DFT results

DFT-PBEsol gives tetragonal Hf2Sn in I4/mmm an intrinsic resistivity at 300 K of 39.2 micro-ohm cm.

DFT-PBEsol gives orthorhombic Ta2V2CN in Imm2 (remark: doubtful) an intrinsic resistivity at 300 K of 103.4 micro-ohm cm.

DFT-PBEsol gives VMoN2 in P-3m1 an intrinsic resistivity at 300 K of 16.6 micro-ohm cm.

DFT-PBEsol gives tetragonal SrPdGa3 in I4mm an intrinsic resistivity at 300 K of 16.7 micro-ohm cm.

DFT-PBEsol predicts that orthorhombic NbTi2Mo3 in Amm2 has an intrinsic resistivity at 300 K of 25.4 micro-ohm cm.

DFT-PBEsol gives orthorhombic TaWMo2Si8 in Pmmm an intrinsic resistivity at 300 K of 22.6 micro-ohm cm.

DFT-r2SCAN gives cubic Ba2SrNa in F-43m (keeping the Ba2SrCa lattice) an intrinsic resistivity at 300 K of 132.2 micro-ohm cm.

DFT-PBEsol gives AlB2-type magnesium diboride in P6/mmm (remark: doubtful) an intrinsic resistivity at 300 K of 5.8 micro-ohm cm. In the lab, it shows a resistivity of 10 μΩ cm (AlB2 type, 300 K, clean sample).

DFT-PBEsol predicts that AlCu in Cmcm has an intrinsic resistivity at 300 K of 5.3 micro-ohm cm. Experiment gives AlCu (body-centered orthorhombic) a resistivity of 11.4 μΩ cm.

DFT-PBEsol gives SrNbO3 in R-3c an intrinsic resistivity at 300 K of 10.4 micro-ohm cm. When SrNbO3 (Pm-3m) is measured, the resistivity is 28.2 μΩ cm (film, 300 K, four-probe).

DFT-PBEsol gives cubic V3Re in Fm-3m an intrinsic resistivity at 300 K of 8.1 micro-ohm cm.

DFT-PBEsol gives orthorhombic Lu2AlSi2 in Immm an intrinsic resistivity at 300 K of 21.0 micro-ohm cm.

DFT-PBEsol predicts that bcc molybdenum (-0.8% isotropic strain within the (110) plane) has an intrinsic resistivity at 300 K of 5.1 micro-ohm cm. When unstrained Mo (Im-3m) is measured, the resistivity is 5.2 μΩ cm (bulk).

DFT-PBEsol gives ZrNbTi2Si4 in Pm an intrinsic resistivity at 300 K of 33.0 micro-ohm cm.

DFT-r2SCAN gives rhombohedral WTa2VC3 in R3m an intrinsic resistivity at 300 K of 61.2 micro-ohm cm.

DFT-PBEsol gives ScZnNiIn in F-43m an intrinsic resistivity at 300 K of 25.2 micro-ohm cm.

DFT-r2SCAN gives MgLu2Zn in P4/mmm an intrinsic resistivity at 300 K of 29.4 micro-ohm cm.

DFT-r2SCAN predicts that CaNiAu in Imma has an intrinsic resistivity at 300 K of 17.6 micro-ohm cm.

DFT-PBEsol gives hexagonal TaVB4 in P6/mmm an intrinsic resistivity at 300 K of 10.1 micro-ohm cm.

DFT-r2SCAN predicts that orthorhombic Sc3Ru2Cu in Cmmm has an intrinsic resistivity at 300 K of 9.6 micro-ohm cm.

DFT-PBEsol predicts that cubic CuInSn in F-43m has an intrinsic resistivity at 300 K of 7.5 micro-ohm cm.

DFT-PBEsol gives tetragonal HfZrAg in I4mm an intrinsic resistivity at 300 K of 20.6 micro-ohm cm.

DFT-r2SCAN predicts that tetragonal WRu3 in I4/mmm has an intrinsic resistivity at 300 K of 14.4 micro-ohm cm.

DFT-r2SCAN gives rhombohedral Hf2NbMo3 in R-3m an intrinsic resistivity at 300 K of 14.8 micro-ohm cm.